Simulation summary

Crystal & Space group & System & Theory & Remark & Volume [Å³ per atom] & experiment \\
\hline
Ti3Zn2Ga & P4/mmm & +1.5% biaxial strain in the (001) plane & SCAN+rVV10 & - & 15.2 & - \\
In2Te2BrI & Cm & - & rVV10 & - & 37.6 & - \\
InNaRb2I4 & No. 10 & (100)-plane biaxial strain: -0.75% & PBEsol & - & 42.1 & - \\
ScTiCu4GaAl & P4/mmm & - & rMS-RPBEl & - & 14.1 & - \\
SrScIr4 & F-43m & - & rev-vdW-DF2 & - & 17.8 & - \\
ordered In0.5Ga0.5Se & No. 156 & - & HSE06+D3 & - & 27.4 & - \\
IrCrZr2 & No. 65 & - & PET-OMat-S (machine-learned potential) & - & 17.5 & - \\
Al6Ga3ZrHf2 & No. 69 & - & r2SCAN & - & 17.2 & - \\
PbLaCsF6 & No. 143 & - & r2SCAN+rVV10 & - & 16.8 & - \\
Al2Hg2Sr & No. 139 & - & r2SCAN+rVV10 & - & 23.0 & - \\
Cu2AgNi & No. 119 & - & r2SCAN+rVV10 & - & 12.4 & - \\
RbCl2 & No. 139 & - & rev-vdW-DF2 & - & 34.0 & - \\
ordered Mg0.5Cd0.5SnO3 & No. 146 & - & PBEsol & - & 11.9 & - \\
Co3NiTe8 & R-3 & - & r2SCAN & - & 21.0 & - \\
GaInNb & No. 63 & - & PET-OMAD-S (machine-learned potential) & - & 18.0 & - \\
InGa5BSb7 & R3m & - & SG4 & - & 27.7 & - \\
Co2Si & No. 225 & - & r2SCAN & - & 11.9 & Co2Si (Pnma): volume = 10.89 Å³/atom (diffraction) \\
TiSiP2 & No. 6 & - & r2SCAN & - & 15.1 & - \\
CsSrBiBr6 & P312 & - & r2SCAN & - & 45.2 & - \\
VNbF6 & No. 139 & - & r2SCAN & - & 16.2 & - \\
TlLiRb2Cl6 & No. 225 & - & r2SCAN+D4 & - & 26.9 & - \\
RuZr2 & No. 139 & - & r2SCAN & - & 19.1 & - \\
YBrCl2 & No. 1 & - & rVV10 & doubtful: it relaxed to a cell whose proportions differ from the given one's by over 8% & 31.6 & - \\
Ta3CdB8 & No. 191 & - & PET-OMat-S (machine-learned potential) & - & 10.5 & - \\